Crystal; Space group; Case; experiment; Theory; Remark; Result
LiAg3; Pm-3m; -; -; PBEsol+D3(BJ); -; lowest ω_opt(Γ) (< 0 if imaginary) 124.3 cm^-1
Li4PbSe2I2; P4/mmm; -; -; PBE+D3; -; "harmonic average of the effective mass of holes over crystal directions 0.821 m_e; arithmetic mean of the Voigt and Reuss shear moduli 11.31 GPa; VRH Young's modulus 29.57 GPa; C11 41.60 GPa; C12 21.80 GPa"
W2As3; C2/m; +1.6% uniaxial strain along [100]; W2As3 (C2/m): a = 13.322, b = 3.277, c = 9.593 Å (295 K, powder XRD, on the paper's own axes); DFT (PBE); -; "a-axis lattice constant 13.70 Å; lattice parameter b 3.276 Å; cell parameter along the c axis 9.770 Å; density 11.02 g/cm^3; mean nearest-neighbour (NN) spacing 2.544 Å; min. W–1NN distance 2.548 Å"
SnSi2; I-4m2; +0.8% biaxial strain in the (110) plane; -; PET-MAD-S 1.6 (machine-learned potential); without LO-TO splitting; maximum zone-center phonon frequency (no LO-TO splitting) 437 cm^-1
zinc selenide (ZnSe); P63mc; on the lattice of ZnS; -; SevenNet-0 (machine-learned potential); -; lowest ω_opt(Γ) (< 0 if imaginary) 41.50 cm^-1
In4Te2SeS; P3m1; -4.5% biaxial strain in the (0001) plane, other dimensions held; -; PBE0; -; theoretical minimum direct energy gap 1.630 eV
LiScSTe; Pmm2; -3% biaxial strain in the (001) plane, other dimensions held; -; DFT (PBEsol); -; "mean nearest-neighbour (NN) spacing 2.456 Å; min. S–1NN distance 2.381 Å; longest center-to-vertex distance in the S coordination polyhedron 2.423 Å"
LiBiGe2O6; P4/mmm; -; -; DFT (PBE); -; lowest ω_opt(Γ) (< 0 if imaginary) -226.3 cm^-1